Calculated properties

tetragonal LaIr₄In₆ (I-42m)
functional: r²SCAN
mean atomic volume: 21.9 Å3/atom

orthorhombic Ca₃YTe₄ (Cmmm)
functional: r2SCAN+rVV10
mean atomic volume: 30.9 Å3/atom

YSc3Al4 (Pmma)
functional: r²SCAN
mean atomic volume: 20.3 Å3/atom

tetragonal Ca₂Pd₄AuGa₃ (P-4m2)
functional: r²SCAN
mean atomic volume: 18.9 Å3/atom

Ni2ZrSn (Fm-3m)
functional: r²SCAN
mean atomic volume: 15.4 Å3/atom
experimental value: volume = 15.38 Å³/atom (diffraction)

monoclinic IrZn (C2/m)
functional: r²SCAN
mean atomic volume: 13.9 Å3/atom

orthorhombic YNbO₂(SeO₃)₂ (Cmce)
functional: r²SCAN
mean atomic volume: 13.6 Å3/atom

orthorhombic Ca₆CuAg₂ (Immm)
functional: r²SCAN
mean atomic volume: 30.6 Å3/atom

C8H6N4 (P-1)
functional: r2SCAN+rVV10
mean atomic volume: 9.9 Å3/atom

cubic W₃Pt₂N (P4₁32)
functional: r²SCAN
mean atomic volume: 13.5 Å3/atom

monoclinic AgInSn₃ (C2/m)
functional: r²SCAN
mean atomic volume: 26.2 Å3/atom

Sc5Te2 (Cmcm)
functional: r²SCAN
mean atomic volume: 23.1 Å3/atom

trigonal Th₂PON (P3m1)
functional: r²SCAN
mean atomic volume: 19.4 Å3/atom

rhombohedral Sc₃RhZn₈ (R3m)
functional: r²SCAN
mean atomic volume: 15.5 Å3/atom

monoclinic AgTe₄Se₇ (Cm)
functional: r2SCAN+rVV10
mean atomic volume: 27.3 Å3/atom

tetragonal VGeSb (P4/nmm)
functional: r²SCAN
mean atomic volume: 17.3 Å3/atom

cubic MgHfCu₂ (Fm-3m)
functional: r²SCAN
mean atomic volume: 15.6 Å3/atom

monoclinic IrBi₂ (P2₁/c)
functional: r2SCAN+rVV10
mean atomic volume: 24.7 Å3/atom

tetragonal Ca₂Cu₄SnAs₃ (P-4m2)
functional: r²SCAN
mean atomic volume: 18.4 Å3/atom

tetragonal Mg₄VRh₅ (P4/mmm)
functional: r²SCAN
mean atomic volume: 14.5 Å3/atom

orthorhombic RbCu₄Br₇ (Pmn2₁)
functional: r2SCAN+rVV10
mean atomic volume: 26.8 Å3/atom

rhombohedral Ho₂Zn₁₇ (R-3m)
functional: r²SCAN
mean atomic volume: 15.3 Å3/atom
experimental value: volume = 16.00 Å³/atom (diffraction)

monoclinic Ca₂Zn₂Ga (C2/m)
functional: r²SCAN
mean atomic volume: 22.9 Å3/atom

orthorhombic RbBe₂B₂O₄(BO₃) (Pmn2₁)
functional: r²SCAN
mean atomic volume: 11.5 Å3/atom
experimental value: volume = 11.51 Å³/atom (293 K, diffraction)